When CaO (Fm-3m) is measured, the volume is 13.95 Å³/atom (298 K, diffraction).
Q: What does r2SCAN give for CaO [No. 194]?
A: The V/N is 13.9 Å3/atom.

Q: What does HSE06 give for MgH3SCl3 [No. 6]?
A: The V/N is 16.4 Å3/atom.

Task: estimate the r2SCAN result for KLuInF7 [No. 38].
Answer: V/N 15.5 Å3/atom

Task: estimate the PBEsol result for Ti2Ni4P3 [No. 38].
Answer: V/N 11.7 Å3/atom

Q: What does r²SCAN+rVV10 give for LaOsIrSi2 [I-4m2]?
A: The V/N is 17.6 Å3/atom.

Experiment gives Ba3SnO (Pm-3m) a volume of 32.34 Å³/atom (diffraction).
Task: estimate the r2SCAN result for antiperovskite Ba3SnO [No. 221].
Answer: V/N 32.7 Å3/atom

Q: What does r2SCAN give for MgIr7 [Fm-3m]?
A: The V/N is 14.2 Å3/atom.

Task: estimate the r2SCAN result for AgScS2 [No. 166].
Answer: V/N 19.4 Å3/atom

Experimentally, SbF4 (P21/c) has a volume of 15.59 Å³/atom (diffraction).
Q: What does r²SCAN+D4 give for SbF4 [No. 5]?
A: The V/N is 16.1 Å3/atom.

Task: estimate the r²SCAN+rVV10 result for NaMnBi [No. 186].
Answer: V/N 25.1 Å3/atom

Task: estimate the PBEsol result for La2MgTl [Fm-3m].
Answer: V/N 29.8 Å3/atom

Task: estimate the r²SCAN+rVV10 result for AgPbCl3 [No. 161].
Answer: V/N 27.1 Å3/atom